Simulation summary

BiGaO₃ (space group Cm, #8); DFT (r2SCAN); atomic volume: 13 Å³/atom
HfZrTiSe₆ (space group P312, #149), at a pressure of 2 GPa; r²SCAN+D3(BJ); atomic volume: 23 Å³/atom
CsOsF₆ (cesium hexafluoroosmate(V)) (space group R3̄, #148), -3% uniaxial strain parallel to [11̄00]; DFT-PBEsol; lowest zone-centre optic mode frequency (negative when imaginary): 52.41 cm-1
Hf2ZrAl6 (space group P6/mmm); DFT (r2SCAN); ρ: 6.396 g/cm^3; avg. NN distance rNN: 2.688 Å; lattice parameter a: 7.653 Å; lattice parameter c: 3.123 Å; average Hf-site bond length (14 nearest neighbors): 3.007 Å
K₂PtBr₄ (potassium tetrabromoplatinate) (space group P4/mmm, #123); DFT (r2SCAN); enthalpy of formation: -1.4 eV atom⁻¹; vs observed: formation enthalpy -915.2 kJ/mol, or -1.355 eV/atom (298.15 K, National Bureau of Standards selected thermochemical value)
TaS₂H (space group R3m, #160); RPA@r²SCAN; enthalpy of formation: -1.0 eV atom⁻¹
monoclinic Cu₂SiS₃, +3.6% uniaxial strain parallel to [001]; DFT-PBEsol; E_strain: 7.099 meV per atom; uniaxial tensile stress (negative in compression): 3.740 GPa
KPdO6Br (space group P312); DFT (r2SCAN) (remark: without LO-TO splitting); highest Γ-point phonon frequency: 670 cm-1
Cs₄PdPtH₄ (space group Cmmm, #65); mBEEF; enthalpy of formation: -0.3 eV atom⁻¹
CdTlF₆ (space group R3̄, #148); DFT (r2SCAN) (remark: doubtful); atomic volume: 17 Å³/atom
In3BN4 (space group P-43m), at 3 GPa; DFT-PBEsol; calculated bandgap energy: 0.0 eV
BaCaZnTe₃ (space group Cmcm, #63), sheared by +4.5% between the [001] and [100] axes; DFT (r2SCAN); εs: 14
RbCa₂O₆At (space group R3̄, #148); DFT-PBEsol; atomic volume: 17 Å³/atom
CaGeF₆ (space group R3̄, #148); PBEsol+D3; atomic volume: 13 Å³/atom
AuTeH (space group P1̄, #2); rVV10; DOS near EF (about ±0.2 eV): 0.128 states/eV per atom; GH: 7.53 GPa; Hill-averaged Young's modulus: 20.15 GPa; Poisson's ratio (Hill): 0.338; longitudinal wave velocity of the polycrystalline aggregate: 2.066 km s⁻¹; transverse sound velocity vt of the polycrystalline aggregate: 1.023 km s⁻¹
WTeCl₄ (space group P1̄, #2); r²SCAN+D3(BJ); enthalpy of formation: -0.9 eV atom⁻¹
α-osmium tetraphosphide; DFT (LDA); calculated lowest direct bandgap: 0.934 eV; vs observed: OsP4 (h, triclinic, P-1): band gap 0.6 eV (powder, 450 to 500 K, thermal gap, twice the resistivity activation energy, resistivity vs temperature)
TiTa₃V₂N₆ (space group R32, #155); PET-OMat-S (machine-learned potential); atomic volume: 10 Å³/atom
ordered MgTe₀.₇₅S₀.₂₅ (space group Cm, #8); PET-OMAD-S (machine-learned potential); lowest zone-centre optic mode frequency (negative when imaginary): 36.46 cm-1
In₂GaF₅ (space group I4mm, #107), +2% uniaxial strain parallel to [110]; GW (G0W0 from r²SCAN); calculated bandgap energy: 4.9 eV
BaCdOPo (space group P6₃mc, #186), ε_biax = +0.75% in the (101̄0) plane; DD-RSH-CAM (remark: doubtful: the k-mesh, or the interpolation on it, may be too coarse); calculated lowest direct bandgap: 1.499 eV
Pb₆HgSTe₆ (space group R3m, #160); HISS+SOC (remark: doubtful: this method may have relaxed the cell to another structure than the given one); calculated lowest direct bandgap: 0.801 eV
Ca₃Ag₂Zn₂P₄ (space group P3̄m1, #164); hybrid DFT (HSE06); atomic volume: 20 Å³/atom
NaAuZn₂Sn (space group I4mm, #107); AM05; enthalpy of formation: -0.1 eV atom⁻¹
ordered Hf₀.₅Zr₀.₅Cu (space group P4mm, #99); DFT (LDA); enthalpy of formation: -0.1 eV atom⁻¹
Si2SnGe (space group Cc), +2% uniaxial strain along [001], other dimensions held; hybrid DFT (HSE06); avg. NN distance rNN: 2.446 Å; minimum first-shell coordination distance d_min of Ge: 2.422 Å; longest Ge–X distance (X = first-shell neighbor): 2.662 Å
Cs₂AgSb (space group Cmcm, #63); DFT (LDA); atomic volume: 39 Å³/atom
Co₂NiPt₃Cu₆ (space group C2/m, #12); hybrid DFT (HSE06); DOS near EF (about ±0.4 eV): 0.299 states/eV per atom; spin polarization P close to the Fermi level: -14.15 %; largest atomic spin magnetic moment: 2.023 μB
SrCaZnBi₂ (space group Cmc2₁, #36); PET-OMat-S (machine-learned potential); θD from elastic constants: 182.8 K
CoB (cobalt monoboride) (space group Cmcm, #63), sheared by +1.12% between the [010] and [100] axes; MACE-MPA-0 (machine-learned potential); lowest zone-centre optic mode frequency (negative when imaginary): 195.2 cm-1
CaYZn4 (space group Immm); rev-vdW-DF2; DOS near EF (about ±0.2 eV): 0.590 states/eV per atom
Be4ZnCd3Se8 (space group P1); hybrid DFT (HSE06); calculated bandgap energy: 3.0 eV